{"formula": "NiCo2", "sg": "Pnma", "xc": "r2SCAN", "calculated E_gap [eV]": 0.00}
{"formula": "GdRuO4", "sg": "C2/c", "xc": "HSE06", "calculated E_gap [eV]": 2.18}
{"formula": "AlHg2CuTe4", "sg": "I-42m", "xc": "HSE06", "calculated E_gap [eV]": 0.98}
{"formula": "Pb7Ti9O32", "sg": "Fmm2", "case": "no spin", "xc": "HSE06", "calculated E_gap [eV]": 2.74}
{"formula": "Ca16MnZr15O48", "sg": "P-1", "xc": "r2SCAN0", "calculated E_gap [eV]": 5.11}
{"formula": "InCdAgSe3", "sg": "Cm", "xc": "DD-r2SCANH with spin-orbit coupling", "calculated E_gap [eV]": 0.83}
{"formula": "Ga2AgAsSe2", "sg": "I-4m2", "xc": "DD-r2SCANH with spin-orbit coupling", "calculated E_gap [eV]": 0.83}
{"formula": "4H-tin disulfide", "xc": "G0W0 with spin-orbit coupling", "calculated E_gap [eV]": 2.39, "measured": "band gap 2.22 eV (4-layer polytype, optical absorption)"}